Calculated properties

With DFT-PBEsol, we obtain for orthorhombic Mn5Ga6 [Immm] a volume per atom of 13 Å3/atom.
Calculations on PrAgPb [P63mc] with DFT-PBEsol (remark: not the ground state) yield a volume per atom of 25 Å3/atom.
Experiment gives TaPt2 (Cmcm) a volume of 15.90 Å³/atom (diffraction). With DFT (r2SCAN), we obtain for TaPt2 [I4/mmm] a volume per atom of 16 Å3/atom.
With rev-vdW-DF2, we obtain for Ta2Sn3S7Se3 [Cm] a volume per atom of 24 Å3/atom.
Experimentally, TaNO (P21/c) has a volume of 10.66 Å³/atom (diffraction). With hybrid DFT (HSE06), we obtain for anatase-type TaNO a volume per atom of 13 Å3/atom.
Calculations on trigonal InGaAsSb [P3m1] with SevenNet-l3i5 (machine-learned potential) yield a volume per atom of 30 Å3/atom.
With DFT (LDA), we obtain for monoclinic HfPtS4 [C2/m] a volume per atom of 20 Å3/atom.
With MACE-MPA-0 (machine-learned potential), we obtain for trigonal TaNb2VC2 [P3m1] a volume per atom of 13 Å3/atom.
With DFT-PBEsol, we obtain for TiNiAl6 [C2/m] a volume per atom of 15 Å3/atom.
Calculations on AlMgZnSbO6 [R3] with DFT-PBEsol yield a volume per atom of 10 Å3/atom.
Calculations on monoclinic ScSbS3 [P2_1/m] with r2SCAN+rVV10 yield a volume per atom of 23 Å3/atom.
With PET-OMat-S (machine-learned potential), we obtain for Cr4GeC2As [P-6m2] a volume per atom of 11 Å3/atom.
Calculations on YTi2S4I [P4/mmm] with DFT (r2SCAN) yield a volume per atom of 26 Å3/atom.
With PET-OMat-S (machine-learned potential), we obtain for rhombohedral Ti4Ru [R-3m] a volume per atom of 16 Å3/atom.
Calculations on monoclinic YScSi3Ge3 [C2/m] with DFT (r2SCAN) yield a volume per atom of 19 Å3/atom.
With DFT-PBEsol, we obtain for tetragonal Rh4CoNi4 [I4/mmm] a volume per atom of 12 Å3/atom.
With PET-OMAD-S (machine-learned potential), we obtain for Au4ZnHgGe2S8 [Pm] a volume per atom of 21 Å3/atom.
As measured, Ga2S3 (Cc) has a volume of 21.34 Å³/atom (294 K, diffraction). With TPSS, we obtain for monoclinic Ga2S3 [Cc] a volume per atom of 22 Å3/atom.
With DFT-PBEsol, we obtain for hexagonal MnCrIr6 [P-6m2] a volume per atom of 13 Å3/atom.
With OFR2, we obtain for tetragonal Ag2TlAlS4 [I-4] a volume per atom of 23 Å3/atom.
With PET-OMat-S (machine-learned potential), we obtain for rhombohedral LaPu2B6C3 [R-3m] (remark: not the ground state) a volume per atom of 12 Å3/atom.
Calculations on BeHg3S2Te2 [Cm] with r2SCAN+D3(BJ) yield a volume per atom of 27 Å3/atom.
Calculations on monoclinic NiAg2Cu2Ir2 [Cm] with DFT-PBEsol yield a volume per atom of 14 Å3/atom.
Calculations on Co10InRh3Ni2 [Pm] with DFT-PBEsol yield a volume per atom of 12 Å3/atom.